Calculated properties

AM05 run on trirutile-type magnesium tantalate finished: computed widest band gap in the vicinity of the Fermi level = 2.898 eV, computed HOMO-LUMO gap = 2.898 eV [measured: optical gap = 4.28 eV (at an unstated temperature, from the absorption edge in transmission, on a single crystal)]
r²SCAN+D4 run on enargite-type copper selenophosphate, I_{Se} (site 3 of 3), 1/16 substitution finished: energy of substitution = 0.79 eV
r²SCAN+rVV10 run on Ca3PbMo2O10 (#25) finished: theoretical density = 4.234 g/cm^3, mean distance to the closest neighbouring atom = 1.956 angstrom, a-axis length = 5.719 angstrom, lattice parameter b = 5.856 angstrom, average distance from Pb to its 4 nearest neighbors = 2.385 angstrom, average distance from Ca to its 4 nearest neighbors = 2.293 angstrom
HSE06 hybrid DFT run on HgGeSe (P3m1), (11-20) surface, 9.8 Å film finished: computed E_gap = 1.14 eV